Relaxed structures from a DFT study of interstitial Cu in Si2CN4 (Aea2)

They can include metastable forms and reference structures, such as a clean host or a free molecule. Learned potentials proposed many of the starting structures, and made any amorphous part.

A periodic cell (C12CuN48Si24, charge -2, atomic moments summing to 0.7 μB), relaxed in r2SCAN with forces of up to 0.16 eV/Å left:
85
Lattice="10.9346 0 0 5.4673 -6.963 -7.2743 5.4673 6.963 -7.2743" pbc="T T T"
C 16.436 -0.024 -14.276
Cu 12.083 -0.511 -13.364
C 13.425 -0.048 -12.127
C 19.187 0.031 -11.893
N 19.04 1.228 -11.888
N 13.904 -1.2 -11.767
N 19.333 -1.166 -11.831
N 13.647 1.158 -11.71
Si 7.691 -4.127 -9.705
Si 10.468 -2.859 -9.663
Si 15.878 -2.828 -9.714
Si 11.495 2.809 -9.697
Si 16.958 2.789 -9.715
Si 8.751 4.144 -9.688
Si 14.222 4.239 -9.681
Si 13.249 -4.32 -9.629
N 16.322 -1.223 -9.463
C 16.495 -0.036 -9.514
N 16.714 1.145 -9.494
N 10.857 -1.229 -9.369
C 10.997 -0.029 -9.421
N 11.124 1.172 -9.399
N 17.128 -3.757 -8.972
N 14.357 -3.106 -8.965
N 7.534 3.173 -8.951
N 12.984 3.23 -8.952
N 15.717 3.665 -8.968
N 11.661 -3.883 -8.946
N 8.924 -3.193 -8.94
N 10.258 3.762 -8.945
N 16.087 -5.721 -7.386
Si 15.849 4.245 -7.35
Si 5.892 -4.244 -7.329
Si 11.487 -4.174 -7.265
Si 8.679 -2.891 -7.256
Si 14.222 -2.792 -7.287
Si 7.655 2.823 -7.266
Si 13.169 2.859 -7.289
Si 10.41 4.117 -7.265
N 16.131 5.921 -7.252
C 13.71 0.033 -7.05
N 13.569 1.23 -7.055
N 8.297 -1.241 -7.001
N 13.852 -1.162 -6.978
C 8.112 -0.045 -7.034
N 7.918 1.151 -7.02
N 10.773 5.75 -7.022
N 11.165 -5.8 -6.916
N 7.464 -3.915 -6.548
N 12.986 -3.736 -6.521
N 10.223 -3.228 -6.529
N 15.735 -3.139 -6.52
N 11.646 3.166 -6.525
N 6.171 3.314 -6.514
N 8.909 3.735 -6.51
N 14.376 3.811 -6.513
Si 13.158 -4.109 -4.857
Si 10.375 -2.842 -4.852
Si 7.688 -4.244 -4.836
Si 4.972 -2.811 -4.848
Si 6.033 2.842 -4.849
Si 11.499 2.81 -4.848
Si 8.718 4.141 -4.815
Si 14.242 4.166 -4.843
N 5.553 1.214 -4.719
N 10.791 -1.211 -4.644
C 5.47 0.012 -4.645
C 10.987 -0.023 -4.641
N 11.209 1.162 -4.597
N 5.36 -1.187 -4.534
N 6.149 -3.827 -4.104
N 11.634 -3.784 -4.113
N 3.436 -3.141 -4.097
N 8.855 -3.139 -4.111
N 7.554 3.074 -4.064
N 13.017 3.196 -4.108
N 10.261 3.741 -4.107
N 4.819 3.805 -4.076
C 2.757 0.003 -2.186
N 2.607 1.198 -2.201
N 2.913 -1.193 -2.117
N 8.557 -1.15 -1.984
N 8.306 1.158 -1.916
C 8.889 0.038 -1.557
C 10.125 0.101 -0.484
